DFT results

Q: What does HSE06 give for SrPt3Ga4 (P4/mmm)?
A: The atomic volume is 19.2 A^3/atom.

Task: estimate the PBEsol result for MgB2SeS3 (Cm) (+0.75% equibiaxial strain in (100)).
Answer: atomic volume 17.7 A^3/atom

Q: What does SOGGA give for CsBi2F7 (Cmmm)?
A: The atomic volume is 19.4 A^3/atom.

Q: What does rVV10 give for WMo2STe3Se2 (Cm) (-3% equibiaxial strain in (001))?
A: The atomic volume is 23.0 A^3/atom.

Task: estimate the r2SCAN result for ordered Hf0.5Ti0.5Ir (Imma).
Answer: atomic volume 16.1 A^3/atom

Q: What does HSE06 give for Hf2InO (R3m)?
A: The atomic volume is 16.8 A^3/atom.

Task: estimate the HSE12s result for ordered Mg0.25Zn0.75ZrRh (I4mm) (under uniaxial strain of -2.4% in the [001] direction).
Answer: atomic volume 16.5 A^3/atom

Task: estimate the GAM result for Cu2ZnGeSe3Te (Cm).
Answer: atomic volume 25.5 A^3/atom

Task: estimate the SCAN result for Ca2IrCdC (P4/mmm).
Answer: atomic volume 20.3 A^3/atom

Task: estimate the SCAN0 result for Ag2CuPSe4 (I-4).
Answer: atomic volume 23.0 A^3/atom

Task: estimate the PET-OMAD-S+D3(BJ) (machine-learned potential) result for ordered Hg0.6Zn0.4Te (I-4m2) (under uniaxial strain of -1.2% in the [001] direction).
Answer: atomic volume 30.6 A^3/atom

Q: What does r2SCAN+D3(BJ) give for F (R-3m) (remark: doubtful: two programs disagree under rVV10)?
A: The atomic volume is 14.4 A^3/atom.

Q: What does HISS give for TiMnCoSn (F-43m) (-1.5% equibiaxial strain in (001))?
A: The atomic volume is 13.1 A^3/atom.

Task: estimate the PET-MAD-S 1.6 (machine-learned potential) result for MgScTa (I4mm).
Answer: atomic volume 20.8 A^3/atom

Task: estimate the HSE12 result for CaN2 (I4/mmm).
Answer: atomic volume 12.7 A^3/atom

Q: What does LDA give for CaAg2In (Fm-3m)?
A: The atomic volume is 19.9 A^3/atom.

Task: estimate the rVV10 result for Ba2AsPS6 (R3).
Answer: atomic volume 26.8 A^3/atom

Q: What does r2SCAN give for K2TlTaSe4 (I-42m)?
A: The atomic volume is 32.2 A^3/atom.

Task: estimate the PBEsol result for ordered KNa0.5Li0.5ZnO2 (Cm).
Answer: atomic volume 14.3 A^3/atom

Q: What does vdW-DF3-opt1 give for SrCu2Ga3 (P6/mmm)?
A: The atomic volume is 17.3 A^3/atom.

Q: What does HSE06 give for ordered RbK0.5Na0.5PtC2 (Cm)?
A: The atomic volume is 24.5 A^3/atom.

Task: estimate the PET-MAD-S 1.6 (machine-learned potential) result for LaCuIn3 (I4mm).
Answer: atomic volume 23.5 A^3/atom

Task: estimate the r2SCAN result for K2SrZn2S4 (C2/m).
Answer: atomic volume 25.6 A^3/atom

Task: estimate the HISS result for CuAl2-type Zr2Fe.
Answer: atomic volume 18.6 A^3/atom
When Zr2Fe (I4/mcm) is measured, the volume is 19.01 Å³/atom (diffraction).